Calculated properties

Formula & Space group & Case & Theory & Remark & Result & experiment \\
\hline
RbMoSbO6 & Ima2, #46 & - & HSE & - & computed electronic band gap 3.90 eV & - \\
Ag16Hg7AlRuSi7O32 & Cmm2, #35 & - & r²SCAN & the magnetic order is undecided & largest atomic magnetic moment 1.75 μB; saturation magnetization 0.04 T; energetic preference for ferromagnetism over the lowest-lying alternative ordering -1 meV per magnetic atom & - \\
Ni5Ir10Au3 & P-3m1 & - & r²SCAN & - & B0 248 GPa & - \\
Zr2N2Te & Immm, #71 & - & r²SCAN & - & heat of formation -1.63 eV/atom & - \\
D019 Co3Pt & - & (10-10) slab & r²SCAN & - & work function 4.96 eV & - \\
GdAg12Cd5AlSn5Te12Se12 & C2, #5 & - & HSE & - & computed direct gap Eg^dir 0.77 eV & - \\
manganese mononitride & P4/mmm, #123 & - & r²SCAN & - & largest atomic magnetic moment 3.32 μB; saturation magnetization 0.08 T; abs(P(EF)) 1 %; energetic preference for ferromagnetism over the lowest-lying alternative ordering -121 meV per magnetic atom & MnN (theta-MnN, tetragonally distorted NaCl type, I4/mmm): ordered moment = 3.3 μB (for Mn, 300 K, neutron powder diffraction) \\
Ca4Bi4WO13 & P4/m, #83 & - & r2SCAN+rVV10 & - & average volume per atom 18.5 Å³/atom & - \\
aluminium diboride & P6/mmm, #191 & - & r²SCAN & - & theoretical density 3.19 g/cm3; E_compound − E_competing phases 18 meV per atom; E_coh 5.36 eV/atom; electronic DOS g(EF) 0.12 per eV per atom & density = 3.19 g/cm³ (298 K) \\
Zr3Os3GeP2 & P-62m & - & r²SCAN & - & theoretical density 11.44 g/cm3; E_compound − E_competing phases -5 meV per atom; E_coh 6.72 eV/atom; electronic DOS g(EF) 0.43 per eV per atom & - \\
AsTe3 & R-3m & neutral As vacancy, As-rich & r2SCAN+rVV10 & - & E_f -0.20 eV & - \\
LiMg3V3O7 & R3, #146 & - & r²SCAN & - & shear modulus 122 GPa; elastic modulus 296 GPa & - \\
Cu6AuO8 & Immm, #71 & - & r²SCAN & - & shear modulus 28 GPa; elastic modulus 80 GPa & - \\
Ca2AuN & Cmcm, #63 & - & r²SCAN & - & elongation of the equilibrium morphology 1.08; flatness of the minimum-surface-energy crystal shape 1.2; percentage of total facet area from the dominant form in the equilibrium morphology 43 %; area-averaged γ of the equilibrium crystal shape (ECS) 0.70 J/m2; energy of formation of a 5 nm nanocrystal -0.809 eV/atom; Wulff shape sphericity Ψ 0.87 & - \\
RbSrSb & P4/nmm, #129 & - & r2SCAN+rVV10 & - & theoretical density 3.63 g/cm3; E_compound − E_competing phases 29 meV per atom; E_coh 2.81 eV/atom & - \\
Mg4NiMn2FeO8 & I4/mmm, #139 & - & r2SCAN+U & - & largest atomic magnetic moment 4.15 μB; saturation magnetization 0.15 T & - \\
pentavanadium octasulfide & P6_3/mmc, #194 & - & r²SCAN & - & theoretical density 3.98 g/cm3; E_compound − E_competing phases 26 meV per atom; E_coh 4.79 eV/atom; electronic DOS g(EF) 0.24 per eV per atom & V5S8 (C2/m): density = 3.9 g/cm³ (single crystal, F2/m setting, measured density) \\
Rb4W4O13 & Cmcm, #63 & - & r²SCAN & - & average volume per atom 13.8 Å³/atom & - \\
Mn35Sb2O40 & P-1 & - & r2SCAN+U & - & theoretical density 5.30 g/cm3; E_compound − E_competing phases 21 meV per atom & - \\
mercury(II) telluride & P2_1/m, #11 & no spin & r2SCAN+rVV10 & - & average volume per atom 34.2 Å³/atom & HgTe (F-43m): volume = 33.70 Å³/atom (diffraction) \\
Li47TcO23N & Pm, #6 & - & r²SCAN & the magnetic order is undecided & largest atomic magnetic moment 0.50 μB; saturation magnetization 0.02 T; energetic preference for ferromagnetism over the lowest-lying alternative ordering -0.1 meV per magnetic atom & - \\
Hf2Zr6B5AsN4 & P63/mmc & - & r²SCAN & - & B0 224 GPa & - \\
RuTaO4 & I4_1md, #109 & neutral V_O center & r²SCAN & - & change in net spin moment caused by a single vacancy 0.00 μB & - \\
scheelite hafnium germanate & - & - & HSEsol & - & heat of formation -2.80 eV/atom & - \\